Calculated properties

## Cr₃VSi₄ in R3
PET-OMat-S (machine-learned potential) results
remark: without LO-TO splitting
top zone-centre optical mode: 466 1/cm

## chalcopyrite copper indium telluride
PET-OMat-S (machine-learned potential) results
remark: without LO-TO splitting
top zone-centre optical mode: 162 1/cm

## In₂BSb₃ in I4̄m2
PET-OMAD-S (machine-learned potential) results
remark: without LO-TO splitting
top zone-centre optical mode: 466 1/cm

## CdSrF₄ in P4/mmm, at the lattice parameters of SrPbF₄
DFT (PBEsol) results
remark: without LO-TO splitting
top zone-centre optical mode: 318 1/cm

## EuCO3 in R3m, on the lattice of BaCO3
DFT (PBE) results
remark: without LO-TO splitting
top zone-centre optical mode: 1341 1/cm

## ordered Cd₀.₅Zn₀.₅O in P3m1
BLYP results
remark: without LO-TO splitting
top zone-centre optical mode: 521 1/cm

## wurtzite BeO in P63mc, +1.6% uniaxial strain along [0001]
DFT (PBEsol) results
remark: without LO-TO splitting
top zone-centre optical mode: 865 1/cm
lab value: unstrained BeO (bromellite, P63mc): highest zone-centre phonon = 1097 cm⁻¹ (Raman)

## ordered Mg₀.₅Zn₀.₅O in R3̄m, under uniaxial strain of -1% in the [0001] direction
DFT (r2SCAN) results
remark: without LO-TO splitting
top zone-centre optical mode: 637 1/cm

## zirconium silicate (ZrSiO₄) in Cmmm
DFT (PBEsol) results
remark: without LO-TO splitting
top zone-centre optical mode: 834 1/cm
lab value: ZrSiO4 (zircon, tetragonal, I41/amd): highest zone-centre phonon = 1008 cm⁻¹ (Raman spectroscopy)

## tantalum disulfide (TaS₂), 2D form, biaxially strained in plane by -0.75%
PET-MAD-S 1.6 (machine-learned potential) results
remark: without LO-TO splitting
top zone-centre optical mode: 367 1/cm

## cubic perovskite MoBaO₃, pressurized to 4 GPa
DFT (PBE) results
remark: without LO-TO splitting
top zone-centre optical mode: 554 1/cm

## Mg3ZnSeTe3 in R3m
PET-MAD-S 1.6 (machine-learned potential) results
remark: without LO-TO splitting
top zone-centre optical mode: 305 1/cm

## tantalum diselenide (TaSe₂), 2D form, biaxially strained in plane by +2%
DFT (PBEsol) results
remark: without LO-TO splitting
top zone-centre optical mode: 249 1/cm

## NiCoFe₆ in Amm2
PET-OMat-S (machine-learned potential) results
remark: without LO-TO splitting
top zone-centre optical mode: 296 1/cm

## TiFe₂SrO₆ in P4/mmm
rigid-ion Morse (force field) results
remark: without LO-TO splitting
top zone-centre optical mode: 854 1/cm

## SiNbN₂ in P3m1
MACE-MPA-0 (machine-learned potential) results
remark: without LO-TO splitting
top zone-centre optical mode: 891 1/cm